antifluorite potassium selenide in Fm-3m
functional: PW91
volume per atom: 38 A^3/atom
measured: volume 37.69 Å³/atom (diffraction)

hcp Mg in P63/mmc
functional: DFT (r2SCAN)
remark: doubtful
Fermi velocity averaged over the Fermi surface: 9.201 10⁵ m/s

tetragonal silicon disulfide, -3% isotropic strain within the (001) plane
functional: DFT-PBEsol
strain along the (001) plane normal: 3.417 %

AuCu3-type Ga3Sc, -2.25% isotropic strain within the (111) plane
functional: DFT-PBE
remark: doubtful
Fermi velocity averaged over the Fermi surface: 6.123 10⁵ m/s